Formula	Symmetry	measured	Method	Remark	Result
hexagonal Na₃TeF	No. 194	-	DFT-r2SCAN	-	high-frequency dielectric constant 3.81; wavenumber of the softest optical phonon 74 1/cm; maximum phonon frequency ω_max at Γ (with NAC) 360 1/cm; frequency of Na vibrating in phase with its periodic images 173 1/cm
triclinic Sb₃AsO₆	No. 2	-	r²SCAN+rVV10	-	atomic volume 16.6 A^3/atom
monoclinic zinc thioindate (ZnIn₂S₄)	No. 11	-	r²SCAN+rVV10	-	E_f -0.83 eV/atom
LiBCl4	I-4	-	time-dependent LDA	-	energy loss at the strongest EEL peak by time-dependent density functional theory 21.5 eV
orthorhombic strontium chlorite (Sr(ClO₂)₂)	No. 68	volume 16.28 Å³/atom (293 K, diffraction)	r²SCAN+rVV10	-	atomic volume 15.4 A^3/atom
orthorhombic RbGa₃Ge₃Te₂	No. 38	-	DFT-r2SCAN	-	calculated band-gap energy 0.00 eV
cubic Ti₃Si	No. 223	-	linear response in PBEsol	-	λep 1.20
phenakite-type beryllium phosphorus nitride	-	-	DFT-r2SCAN	without LO-TO splitting	highest Γ-point phonon frequency 1190 1/cm